{"formula": "BeSeTeZn", "sg": "P3m1, #156", "xc": "DFT (PBEsol)", "lowest zone-centre optic mode frequency (negative when imaginary) [1/cm]": 58.32, "average electronic part of the relative permittivity": 7.432, "long-wavelength refractive index n_∞ averaged over polarisation directions": 2.726}
{"formula": "Ag2AlCu", "sg": "I-4m2, #119", "xc": "AM05", "E_f [eV atom⁻¹]": -0.08}
{"formula": "B2 CuPd", "case": "under uniaxial strain of -2% in the [110] direction", "xc": "r2SCAN meta-GGA", "atomic volume [Å^3/atom]": 13.2, "observed": "unstrained CuPd (Pm-3m): volume = 13.34 Å³/atom (diffraction)"}
{"formula": "Ge2TaTi", "sg": "P4/mmm, #123", "xc": "MACE-MPA-0 (machine-learned potential)", "atomic volume [Å^3/atom]": 17.3}
{"formula": "hexagonal diamond Si", "xc": "GFN1-xTB (tight binding)", "atomic volume [Å^3/atom]": 22.0, "observed": "Si (Fd-3m): volume = 20.02 Å³/atom (298 K, diffraction)"}
{"formula": "wurtzite InN", "case": "under 6 GPa pressure", "xc": "HSE06 hybrid DFT", "calculated E_gap [eV]": 0.89, "observed": "InN (P63mc) at ambient pressure: band gap = 0.7 eV (300 K, direct)"}
{"formula": "L21 GaPd2Sc", "xc": "AM05", "calculated E_gap [eV]": 0.00}
{"formula": "wurtzite OZn", "case": "(0001) biaxial strain, ε_∥ = -2.25%, ε_⊥ = 0", "xc": "DFT (PBE)", "harmonic mean of the directional hole effective masses [mₑ]": 0.463, "observed": "unstrained OZn (wurtzite, P63mc): hole mass = 0.59 m_e"}
{"formula": "C2CaCdO6", "sg": "R-3, #148", "xc": "PBE0@PBE", "calculated E_gap [eV]": 6.32}
{"formula": "CNNbTi", "sg": "P4/mmm, #123", "xc": "DFT (PBEsol)", "B_0 [GPa]": 308}
{"formula": "NaAg3Cl4", "sg": "Pm-3m", "xc": "PW91", "remark": "doubtful: it includes the strain energy of another functional's geometry", "formation energy referenced to the Fm-3m phases of AgCl and NaCl [meV atom⁻¹]": -4.536}
{"formula": "zinc-blende SeZn", "sg": "F-43m, #216", "case": "uniaxial strain ∥ [001]: +2%, transverse dimensions constant", "xc": "WC", "m_e* [mₑ]": 0.08, "observed": "unstrained SeZn (F-43m): electron mass = 0.134 m_e (conduction band edge)"}